First-principles data

According to HSEsol, monoclinic ordered LiTlS$_{0.5}$Te$_{1.5}$ [C2] has a computed energy gap of 1.36 eV. Experimentally, Sr2VO4 (I4/mmm) has a band gap of 0.2 eV (film, optical conductivity). According to PBEsol, layered perovskite Sr$_{2}$VO$_{4}$ (+2.4% (100) biaxial strain) has a computed energy gap of 0.00 eV. According to HSE06, rhombohedral cesium hexafluoroaurate(V) [R-3] ((10-10) in-plane biaxial strain of -3%, no out-of-plane cell relaxation) has a computed energy gap of 4.48 eV. According to HSE06, cubic Tl$_{4}$SbBi$_{3}$ [P-43m] has a computed energy gap of 0.00 eV.